formula, symmetry, case, functional, remark, result, experiment
SnGe2Se3, C2/m, +0.75% biaxial strain in the (010) plane, MACE-MPA-0 (machine-learned potential), -, E_strain 0.805 meV/atom; direction-averaged in-plane stress σip (positive for tension) 0.702 GPa, -
ordered GaTe0.75S0.25, "P3m1, #156", biaxially strained by -3% in the (0001) plane, PBE+D3(BJ), without LO-TO splitting, highest optical phonon frequency at Γ 301 cm⁻¹, -
SnO, "Fm-3m, #225", -, MACE-MPA-0 (machine-learned potential), doubtful: it includes the strain energy of another functional's geometry, enthalpy of formation -0.91 eV/atom, "SnO (P4/nmm): formation enthalpy = -285.8 kJ/mol (298 K, Barin thermochemical tables)"
Si7C9, "Pmm2, #25", external pressure of 1 GPa, DFT-LDA, -, D(E) averaged from about 0.4 eV below to about 0.4 eV above EF 0.063 states/eV per atom, -
Au3Ag3Sn2, Pmm2, at 5 GPa, SevenNet-0 (machine-learned potential), -, atomic volume 19.0 Å^3/atom, -
CaPbZrTiO6, Pm, -, GGA-PBEsol, -, theoretical smallest direct gap 2.948 eV, -
MnZrO3, "R3c, #161", -, r2SCAN meta-GGA, -, largest local magnetic moment (spin contribution) 4.469 Bohr magnetons, -
CdPbS2, "Pmmn, #59", in the MgPbS2 lattice, vdW-DF-cx, -, theoretical smallest direct gap 1.281 eV, -
WMoS2Se2, P-3m1, -0.5% uniaxial strain along [1-100], GFN1-xTB (tight binding), doubtful: it relaxed to a cell whose proportions differ from the given one's by over 8%, electron effective mass 0.98 m0, -
CuO, "P42/mmc, #131", biaxially strained by +1.2% in the (001) plane, SevenNet-l3i5 (machine-learned potential), -, E_strain 1.765 meV/atom; direction-averaged in-plane stress σip (positive for tension) 2.104 GPa, -
W2CoNi, "P4/mmm, #123", -, WC, not the ground state; doubtful, Fermi velocity averaged over the Fermi surface 2.766 10⁵ m/s, -
TaGe, "I-4m2, #119", in the GaGe lattice, r²SCAN+SOC, -, D(E) averaged from about 0.2 eV below to about 0.2 eV above EF 0.580 states/eV per atom, -
H2TeO4, P212121, -0.75% biaxial strain in the (001) plane, PBE0@PBE, -, theoretical electronic band gap 4.26 eV, -
GaAl2Sb3, "I-4m2, #119", "ε_[001] = -1%, uniaxial", GGA-PBE, -, electron effective mass 0.08 m0, -
Ti2OTeCl2, Pmm2, -, rev-vdW-DF2, -, atomic volume 20.5 Å^3/atom, -
FeCoPdNi, "Pmm2, #25", -, GGA-PBEsol, -, D(E) averaged from about 0.4 eV below to about 0.4 eV above EF 0.866 states/eV per atom; near-EF spin polarization -58.61 %; largest local magnetic moment (spin contribution) 3.045 Bohr magnetons, -